Simulation summary

At the PET-OMAD-S (machine-learned potential) level, hcp Y [P6₃/mmc, No. 194] (at 2 GPa) shows an isotropic shear modulus μ (Hill approximation) of 21.83 GPa, an E_Hill of 55.60 GPa, a C11 of 68.76 GPa, a C12 of 23.71 GPa, a C13 of 28.17 GPa and a C33 of 71.41 GPa. In experiments on Y (P63/mmc) at ambient pressure, the C11 is 77.9 GPa (295 K, measured values compiled by Hearmon), the C12 is 28.5 GPa (single crystal, 300 K) and the C33 is 76.9 GPa. In experiments on Y (hcp, P63/mmc) at ambient pressure, the shear modulus is 25.4 GPa. In experiments on Y (hexagonal, P63/mmc) at ambient pressure, the Young's modulus is 63.5 GPa. In experiments on Y (α, P63/mmc) at ambient pressure, the C13 is 20 GPa (single crystal). At the DFT (PBEsol) level, rock-salt NSc [Fm3̄m, No. 225] shows an isotropic shear modulus μ (Hill approximation) of 166.5 GPa, an E_Hill of 396.5 GPa, a C11 of 428.1 GPa, a C12 of 106.2 GPa, a C44 of 170.4 GPa and a highest Γ-point phonon frequency of the simulation cell of 536.3 cm-1. At the DFT (PBEsol) level, tetragonal HfO₄Si [I4₁/amd, No. 141] (at 12 GPa) shows an isotropic shear modulus μ (Hill approximation) of 116.4 GPa, an E_Hill of 307.5 GPa, a C11 of 531.9 GPa, a C12 of 108.2 GPa and a C13 of 187.4 GPa. Measurements on HfO4Si (I41/amd) at ambient pressure find a Young's modulus of 297 GPa (powder, nanoindentation). At the PET-OMAD-S (machine-learned potential) level, monoclinic S₄TaY [P2/c, No. 13] shows an isotropic shear modulus μ (Hill approximation) of 30.15 GPa, an E_Hill of 80.07 GPa, a Hill-averaged Poisson ratio of 0.328, an isotropic aggregate VP of 4.742 km s⁻¹, a transverse sound velocity vt of the polycrystalline aggregate of 2.400 km s⁻¹ and an elastic Debye temperature θD of 290.1 K. At the DFT (PBEsol) level, Ga2PN [P-4m2] shows an isotropic shear modulus μ (Hill approximation) of 66.55 GPa, an E_Hill of 168.1 GPa, a highest Γ-point phonon frequency of the simulation cell of 491.3 cm-1, a ΔE_mix vs. F4̄3m GaP and F4̄3m GaN of 236.1 meV per atom, a Hill-averaged Poisson ratio of 0.263 and an isotropic aggregate VP of 6.447 km s⁻¹. According to DFT (PBEsol), cubic CoSSb [P2₁3, No. 198] has an isotropic shear modulus μ (Hill approximation) of 92.90 GPa, an E_Hill of 226.9 GPa, a C11 of 290.3 GPa, a C12 of 58.20 GPa and a C44 of 80.02 GPa. At the PET-OMAD-S (machine-learned potential) level, BaMg2 [P63/mmc] shows an isotropic shear modulus μ (Hill approximation) of 10.33 GPa, an E_Hill of 26.54 GPa, a C11 of 33.77 GPa, a C12 of 13.98 GPa, a C13 of 13.72 GPa and a C33 of 34.86 GPa. According to PET-OMAD-S (machine-learned potential), L12 LaTl₃ has an isotropic shear modulus μ (Hill approximation) of 18.95 GPa, an E_Hill of 50.19 GPa, a C11 of 66.74 GPa, a C12 of 37.98 GPa, a C44 of 22.80 GPa and a Hill-averaged Poisson ratio of 0.324.